PET-MAD-S 1.6 (machine-learned potential) predicts that Pt4GeSi3 [Pm] has a mean atomic volume of 15.5 Å3/atom.
HSE06@PBE gives a (110)-oriented chalcopyrite AgGaTe2 surface (4.4-Å-thick slab) an electron affinity χ of 3.46 eV.
r2SCAN predicts that ullmannite-type PdSbTe has an enthalpy of formation of -0.38 eV atom⁻¹.
WC predicts that the (101) surface of Zr2Fe [I4/mcm] (10.4 Å film) (remark: doubtful: it includes the strain energy of another functional's geometry) has a specific surface energy of 2.15 J m⁻².
PBE predicts that Ga2AlNAs2 [I-4m2] has an enthalpy of formation of -0.18 eV atom⁻¹.
r2SCAN predicts that a neutral interstitial O atom in Be4Se3S [P-43m] (64 atoms per supercell, pure elements as reference) has a formation energy E_f of -0.28 eV.
PBEsol gives a (100)-oriented BaSrHfZrO6 surface [I-4] (8.8-Å-thick slab) a calculated energy gap of 3.55 eV.
PBE predicts that the (111) surface of LaIn3 [Pm-3m] (8.3 Å film) has a specific surface energy of 0.72 J m⁻².
r2SCAN+D3(BJ) predicts that an atomically thin sheet of CdCl2 [P-4m2] (2L) has an electron affinity χ of 4.37 eV.
mBJ predicts that a Cs atom occupying a K lattice site (20-fold site) in aphthitalite (K3NaS2O8) (sublattice concentration 1/9) has a calculated widest band gap in the vicinity of the Fermi level of 8.798 eV and a calculated highest occupied to lowest unoccupied eigenvalue gap of 8.798 eV.
PBE predicts that a neutral Sc-on-In antisite in Y2ScInN4 [R3m] (under -3.6% of biaxial strain in the (0001) plane, 32-atom cell) has a calculated widest band gap in the vicinity of the Fermi level of 0.528 eV and a calculated highest occupied to lowest unoccupied eigenvalue gap of 0.528 eV.
rev-vdW-DF2 gives FeS [P4/nmm] a mean atomic volume of 15.9 Å3/atom. When it is measured, the volume is 17.03 Å³/atom (298 K, diffraction).